DFT results

crystal & space group & case & method & remark & result & lab value \\
\hline
AlB$_{4}$N$_{5}$ & I-4 & - & SevenNet-l3i5 (machine-learned potential) & - & C$_{44}$ 233.8 GPa; Poisson's ratio from the Hill-averaged bulk and shear moduli 0.235; empirically estimated Vickers hardness 28.57 GPa; polycrystalline longitudinal sound velocity 12.62 km/s; isotropic aggregate V$_{S}$ 7.425 km/s; Debye temperature Θ$_{D}$ from the average sound velocity 1294 K & - \\
Ti3Co5 & P4/mmm & - & EAM (force field) & - & C$_{44}$ 93.86 GPa; Poisson's ratio from the Hill-averaged bulk and shear moduli 0.383; polycrystalline longitudinal sound velocity 5.294 km/s; isotropic aggregate V$_{S}$ 2.309 km/s; Debye temperature Θ$_{D}$ from the average sound velocity 327.6 K & - \\
Ta$_{4}$GaGeC$_{2}$ & P-6m2 & - & MACE-MPA-0 (machine-learned potential) & - & C$_{44}$ 135.8 GPa; Poisson's ratio from the Hill-averaged bulk and shear moduli 0.279; polycrystalline longitudinal sound velocity 5.243 km/s; isotropic aggregate V$_{S}$ 2.901 km/s; Debye temperature Θ$_{D}$ from the average sound velocity 396.8 K & - \\
Sc$_{4}$Al$_{3}$N$_{7}$ & R3m & - & PET-OMAD-S (machine-learned potential) & - & C$_{44}$ 141.9 GPa; Poisson's ratio from the Hill-averaged bulk and shear moduli 0.216; polycrystalline longitudinal sound velocity 9.999 km/s; isotropic aggregate V$_{S}$ 6.020 km/s; Debye temperature Θ$_{D}$ from the average sound velocity 922.4 K & - \\
HfPdMnGa & F-43m & - & DFT (r2SCAN) & - & C$_{44}$ 89.63 GPa; Poisson's ratio from the Hill-averaged bulk and shear moduli 0.304; polycrystalline longitudinal sound velocity 4.980 km/s; isotropic aggregate V$_{S}$ 2.644 km/s; Debye temperature Θ$_{D}$ from the average sound velocity 357.1 K & - \\
TlSbTe$_{2}$ & R3m & - & PET-OMat-S (machine-learned potential) & - & C$_{44}$ 12.37 GPa; Poisson's ratio from the Hill-averaged bulk and shear moduli 0.302; polycrystalline longitudinal sound velocity 2.316 km/s; isotropic aggregate V$_{S}$ 1.233 km/s; Debye temperature Θ$_{D}$ from the average sound velocity 125.0 K & - \\
CS$_{2}$ & P4$_{2}$/mnm & - & PET-MAD-S 1.6+D3(BJ) (machine-learned potential) & doubtful: it relaxed to a cell whose proportions differ from the given one's by over 8% & C$_{44}$ 3.03 GPa; Poisson's ratio from the Hill-averaged bulk and shear moduli 0.225 & - \\
SrPdBr$_{6}$ & R-3 & - & SevenNet-l3i5 (machine-learned potential) & - & C$_{44}$ 8.33 GPa; Poisson's ratio from the Hill-averaged bulk and shear moduli 0.367; polycrystalline longitudinal sound velocity 2.451 km/s; isotropic aggregate V$_{S}$ 1.125 km/s; Debye temperature Θ$_{D}$ from the average sound velocity 119.5 K & - \\
TiFe$_{4}$In & F-43m & - & DFT-PBEsol & doubtful & C$_{44}$ 99.18 GPa; largest single-site spin moment (m$_{max}$) 1.739 μ_B; Poisson's ratio from the Hill-averaged bulk and shear moduli 0.286; polycrystalline longitudinal sound velocity 5.957 km/s; isotropic aggregate V$_{S}$ 3.261 km/s; Debye temperature Θ$_{D}$ from the average sound velocity 462.9 K & - \\
Ru4PtGa5 & P4/mmm & - & PET-MAD-S 1.6 (machine-learned potential) & - & C$_{44}$ 72.01 GPa; Poisson's ratio from the Hill-averaged bulk and shear moduli 0.328; polycrystalline longitudinal sound velocity 4.969 km/s; isotropic aggregate V$_{S}$ 2.515 km/s; Debye temperature Θ$_{D}$ from the average sound velocity 350.8 K & - \\
TiCo$_{2}$PtSi$_{5}$ & P3m1 & - & PET-OMat-S (machine-learned potential) & - & C$_{44}$ 63.60 GPa; Poisson's ratio from the Hill-averaged bulk and shear moduli 0.348; polycrystalline longitudinal sound velocity 6.052 km/s; isotropic aggregate V$_{S}$ 2.922 km/s; Debye temperature Θ$_{D}$ from the average sound velocity 402.2 K & - \\
In3Sb2Te & P63/mmc & - & PET-MAD-S 1.6 (machine-learned potential) & - & C$_{44}$ 10.69 GPa; Poisson's ratio from the Hill-averaged bulk and shear moduli 0.371; polycrystalline longitudinal sound velocity 3.141 km/s; isotropic aggregate V$_{S}$ 1.422 km/s; Debye temperature Θ$_{D}$ from the average sound velocity 155.7 K & - \\
AgCu$_{2}$PSe$_{4}$ & P-42m & - & MACE-MPA-0 (machine-learned potential) & - & C$_{44}$ 3.51 GPa; Poisson's ratio from the Hill-averaged bulk and shear moduli 0.335; polycrystalline longitudinal sound velocity 2.386 km/s; isotropic aggregate V$_{S}$ 1.189 km/s; Debye temperature Θ$_{D}$ from the average sound velocity 129.7 K & - \\
Sr$_{6}$AgIn & I4/mmm & - & MACE-MPA-0 (machine-learned potential) & - & C$_{44}$ 12.03 GPa; Poisson's ratio from the Hill-averaged bulk and shear moduli 0.265; polycrystalline longitudinal sound velocity 2.915 km/s; isotropic aggregate V$_{S}$ 1.649 km/s; Debye temperature Θ$_{D}$ from the average sound velocity 155.3 K & - \\
TaNb$_{2}$WC$_{4}$ & R3m & in the unit cell of ZrNb$_{2}$WC$_{4}$ & PET-OMAD-S (machine-learned potential) & - & C$_{44}$ 158.5 GPa; Poisson's ratio from the Hill-averaged bulk and shear moduli 0.286; polycrystalline longitudinal sound velocity 6.333 km/s; isotropic aggregate V$_{S}$ 3.467 km/s; Debye temperature Θ$_{D}$ from the average sound velocity 514.9 K & - \\
Y$_{2}$CrAlO$_{6}$ & P4/mmm & - & DFT-PBEsol & not the ground state & C$_{44}$ 94.61 GPa; largest single-site spin moment (m$_{max}$) 2.289 μ_B; Poisson's ratio from the Hill-averaged bulk and shear moduli 0.263; polycrystalline longitudinal sound velocity 8.096 km/s; isotropic aggregate V$_{S}$ 4.589 km/s; Debye temperature Θ$_{D}$ from the average sound velocity 697.6 K & - \\
SrCu$_{4}$Sn$_{2}$ & I4/mcm & - & PET-OMat-S (machine-learned potential) & - & C$_{44}$ 26.78 GPa; Poisson's ratio from the Hill-averaged bulk and shear moduli 0.341; polycrystalline longitudinal sound velocity 3.911 km/s; isotropic aggregate V$_{S}$ 1.920 km/s; Debye temperature Θ$_{D}$ from the average sound velocity 241.1 K & - \\
Sc$_{2}$Pt$_{8}$P & P4/mmm & - & SevenNet-l3i5 (machine-learned potential) & - & C$_{44}$ 59.76 GPa; Poisson's ratio from the Hill-averaged bulk and shear moduli 0.351; polycrystalline longitudinal sound velocity 4.179 km/s; isotropic aggregate V$_{S}$ 2.000 km/s; Debye temperature Θ$_{D}$ from the average sound velocity 265.9 K & - \\
Ti$_{10}$Mn$_{8}$FeMo & I4/mmm & - & DFT-PBEsol & - & C$_{44}$ 44.99 GPa; Poisson's ratio from the Hill-averaged bulk and shear moduli 0.356; polycrystalline longitudinal sound velocity 6.404 km/s; isotropic aggregate V$_{S}$ 3.032 km/s; Debye temperature Θ$_{D}$ from the average sound velocity 432.7 K & - \\
Heusler LuNi2Sn & Fm-3m & - & DFT (LDA) & - & C$_{44}$ 58.36 GPa; Poisson's ratio from the Hill-averaged bulk and shear moduli 0.345; polycrystalline longitudinal sound velocity 4.380 km/s; isotropic aggregate V$_{S}$ 2.130 km/s; Debye temperature Θ$_{D}$ from the average sound velocity 288.0 K & - \\
L12 TiAl$_{3}$ & Pm-3m & - & DFT (LDA) & - & C$_{44}$ 87.28 GPa; Poisson's ratio from the Hill-averaged bulk and shear moduli 0.227; polycrystalline longitudinal sound velocity 7.891 km/s; isotropic aggregate V$_{S}$ 4.688 km/s; Debye temperature Θ$_{D}$ from the average sound velocity 627.5 K & TiAl3 (I4/mmm): Poisson's ratio = 0.196 (ultrasonic pulse echo), Debye temperature = 681 K (single crystal, 295 K, from elastic constants, ultrasonic velocities) \\
Nb2IrGe2 & P4/mbm & - & MACE-MPA-0 (machine-learned potential) & - & C$_{44}$ 96.87 GPa; Poisson's ratio from the Hill-averaged bulk and shear moduli 0.335; polycrystalline longitudinal sound velocity 5.037 km/s; isotropic aggregate V$_{S}$ 2.511 km/s; Debye temperature Θ$_{D}$ from the average sound velocity 332.1 K & - \\
Ga$_{2}$B$_{6}$N$_{5}$P$_{3}$ & P3m1 & - & MACE-MPA-0 (machine-learned potential) & - & C$_{44}$ 73.22 GPa; Poisson's ratio from the Hill-averaged bulk and shear moduli 0.324; polycrystalline longitudinal sound velocity 8.727 km/s; isotropic aggregate V$_{S}$ 4.456 km/s; Debye temperature Θ$_{D}$ from the average sound velocity 701.4 K & - \\
Ni$_{3}$AgCu$_{2}$ & P3m1 & - & MACE-MPA-0 (machine-learned potential) & - & C$_{44}$ 52.38 GPa; Poisson's ratio from the Hill-averaged bulk and shear moduli 0.321; polycrystalline longitudinal sound velocity 5.035 km/s; isotropic aggregate V$_{S}$ 2.588 km/s; Debye temperature Θ$_{D}$ from the average sound velocity 371.6 K & - \\